Computed values

1. MnGe in P6/mmm, No. 191: PET-OMat-S (machine-learned potential) incompressibility 128 GPa; vs experiment: MnGe (cubic B20, P213): bulk modulus 106 GPa (powder, neutron diffraction under pressure)
2. MnPt4Cd3 in Pmmm, No. 47: HSE06 DOS near E_F (about ±0.2 eV) 0.201 states/eV per atom, spin polarization P close to the Fermi level -4.87 %, largest atomic spin magnetic moment 4.491 μB
3. Fe2P-type Pd2Si, -2% (11-20) biaxial strain: LDA theoretical bandgap 0.00 eV; vs experiment: unstrained Pd2Si (P-62m): band gap 0 eV (a metal, no gap)
4. Cd2Pb2SeTe3 in Amm2, No. 38: SOGGA m_h* (harmonic average over directions) 0.513 m0, median of the energy distribution of optical transitions 3.466 eV